First-principles data

WC predicts that In2GaAlO6 [R3] (+1.6% biaxial strain in the (0001) plane) (remark: doubtful) has a hole effective mass (harmonic mean over directions) of 2.113 m0.

PBEsol predicts that EuCd [R-3m, rhombohedral] has a largest local spin magnetic moment μ_spin of 6.713 μB.

PET-OMAD-S (machine-learned potential) predicts that NiPd2In [F-43m, cubic] (at 2 GPa) has a volume of 14.6 Å³/atom.

PBEsol gives WRe3B8 [Imm2, orthorhombic] (+2.4% biaxial strain in the (001) plane) a unit-cell parameter a of 2.960 angstrom, a unit-cell edge length b of 15.41 angstrom, a c-axis lattice parameter of 4.956 angstrom, a mass per unit volume of 12.18 g/cc, a mean NN distance of 1.966 angstrom and a shortest Re nearest-neighbour distance of 2.263 angstrom.

As measured, YIn3 (Pm-3m) has a = 4.594 Å (300 K, X-ray diffraction). PBE predicts that AuCu3-type YIn3 [Pm-3m, cubic] has a unit-cell parameter a of 4.651 angstrom, a mass per unit volume of 7.151 g/cc and a mean NN distance of 3.289 angstrom.

PBE predicts that MnFePd6 [Fm-3m, cubic] has an elastic stiffness constant C44 of 91.76 GPa, a largest local spin magnetic moment μ_spin of 3.952 μB, a VRH Poisson's ratio of 0.325, a longitudinal wave velocity of the polycrystalline aggregate of 4.853 km/s, a polycrystalline shear wave velocity of 2.473 km/s and an elastic Debye temperature θD of 335.3 K.

rSCAN gives Ag5AuSn2 [Pmm2, orthorhombic] (on the lattice of Ag5CuSn2) a DOS within ~0.2 eV of EF of 0.275 states/eV per atom.

PET-MAD-S 1.6 (machine-learned potential) gives ZrNb4C2N3 [R3m, rhombohedral] (remark: without LO-TO splitting) a highest phonon wavenumber at q = 0 (without LO–TO splitting) of 613 cm⁻¹.

Measurements on unstrained La2O3 (P-3m1) find a band gap of 6.0 eV (approximate). HSE06@PBE predicts that La2O3 [P-3m1] (+1.2% biaxial strain in the (10-10) plane) has a theoretical band gap of 5.68 eV.

PBE gives In2BAs3 [P3m1] (+3% biaxial strain in the (0001) plane) a unit-cell parameter a of 4.190 angstrom, a c-axis lattice parameter of 10.02 angstrom, a mass per unit volume of 5.069 g/cc, a mean NN distance of 2.415 angstrom, a shortest In nearest-neighbour distance of 2.627 angstrom and a d_max from In to its first coordination shell of 2.668 angstrom.

PBEsol gives A15 Cr3Ge (+2% biaxial strain in the (001) plane, other dimensions held) a DOS within ~0.2 eV of EF of 0.830 states/eV per atom.

LDA predicts that LiPt4Au2Cd [Pmmm, orthorhombic] has a formation energy of -0.16 eV atom⁻¹.

LDA predicts that Cd2Zn5S6Se [R3m, rhombohedral] has a hole effective mass (harmonic mean over directions) of 0.384 m0.

rev-vdW-DF2 predicts that SnSi5Ge6 [Cm] has a theoretical band gap of 0.33 eV.

optB88-vdW gives TaWS4 [Cm, monoclinic] a volume of 18.8 Å³/atom.

optB88-vdW predicts that ScBN2 [P3m1] (remark: doubtful: it includes the strain energy of another functional's geometry) has a formation energy of -0.71 eV atom⁻¹.

PBEsol gives an isolated sheet of PtSe2 (-0.5% uniaxial strain in its plane, at right angles to a shortest lattice vector) a hole effective mass (harmonic mean over directions) of 3.351 m0, an energy relative to the unstrained structure of 0.193 meV per atom and a uniaxial membrane stress (negative in compression) of -0.302 N/m.

PET-OMat-S (machine-learned potential) gives ordered Ga0.5In0.5Sb [P3m1, trigonal] (-2% biaxial strain in the (0001) plane) a volume of 32.3 Å³/atom.

MACE-MPA-0 (machine-learned potential) predicts that WSTe [P-6m2, hexagonal] (remark: doubtful: it includes the strain energy of another functional's geometry) has a formation energy of -0.37 eV atom⁻¹.

rigid-ion Morse (force field) predicts that Mg2SiGeO6 [R3] (+1.5% biaxial strain in the (0001) plane) has an energy relative to the unstrained structure of 6.411 meV per atom and an average in-plane stress (σxx + σyy)/2 (tensile > 0) of 6.972 GPa.

MACE-MPA-0 (machine-learned potential) gives TiSiO4 [F-43m, cubic] (on the lattice of SnSiO4) a Hill shear modulus of 28.81 GPa, a VRH Young's modulus of 75.83 GPa, an elastic stiffness constant C11 of 94.71 GPa, an elastic stiffness constant C12 of 55.77 GPa, an elastic stiffness constant C44 of 37.46 GPa and a VRH Poisson's ratio of 0.316.

r2SCAN gives IrNi3SiGe3 [Pm, monoclinic] a DOS within ~0.2 eV of EF of 0.283 states/eV per atom.

PBEsol gives ThOs2Si2 [I4/mmm, tetragonal] (+3% uniaxial strain along [001], other dimensions held) (remark: without LO-TO splitting) a highest phonon wavenumber at q = 0 (without LO–TO splitting) of 382 cm⁻¹.

PBE gives Al3P2As [P3m1, trigonal] (+1% uniaxial strain along [0001], other dimensions held) (remark: without LO-TO splitting) a highest phonon wavenumber at q = 0 (without LO–TO splitting) of 448 cm⁻¹.

PBE gives an isolated sheet of BiAs3Se2Te4 (on the lattice of BiSb3Se2Te4) a mean NN distance of 2.742 angstrom, a thickness d from the bottommost to the topmost atom of 6.827 angstrom and an As-site bond length averaged over the 6 nearest neighbours of 2.951 angstrom.

RPBE predicts that LiBaAs [P-6m2, hexagonal] (+2.4% biaxial strain in the (0001) plane, other dimensions held) has a lowest q = 0 optical phonon frequency ν_opt (minus sign if imaginary) of 62.66 cm⁻¹.

MACE-MPA-0 (machine-learned potential) predicts that ordered Ga0.5Al0.5P0.75As0.25 [R3m, rhombohedral] has a volume of 21.4 Å³/atom.

PBEsol gives BiAlO3 [Imma] a formation energy of -2.20 eV atom⁻¹.

PBEsol predicts that SnCdSe2 [P4/mmm, tetragonal] has a DOS within ~0.2 eV of EF of 0.204 states/eV per atom.

In experiments on Mg (P63/mmc), the Poisson's ratio is 0.29 (>99% pure), the longitudinal speed of sound is 5.77 km/s (polycrystal, 295 K) and the transverse speed of sound is 3.15 km/s. In experiments on Mg (phase not stated), the Debye temperature is 320 K (calorimetric, non-cubic crystal, approximate average value, specific heat). PBEsol gives Mg [Fm-3m, cubic] an elastic stiffness constant C44 of 25.07 GPa, a VRH Poisson's ratio of 0.316, a longitudinal wave velocity of the polycrystalline aggregate of 5.672 km/s, a polycrystalline shear wave velocity of 2.940 km/s and an elastic Debye temperature θD of 346.4 K.

PET-OMat-S (machine-learned potential) predicts that W2IrAg [Pmm2, orthorhombic] (remark: without LO-TO splitting) has a highest phonon wavenumber at q = 0 (without LO–TO splitting) of 217 cm⁻¹.

r2SCAN gives CrN [I4/mmm, tetragonal] (-4.5% biaxial strain in the (001) plane) a total magnetic moment per atom of 0.00 Bohr magnetons per atom.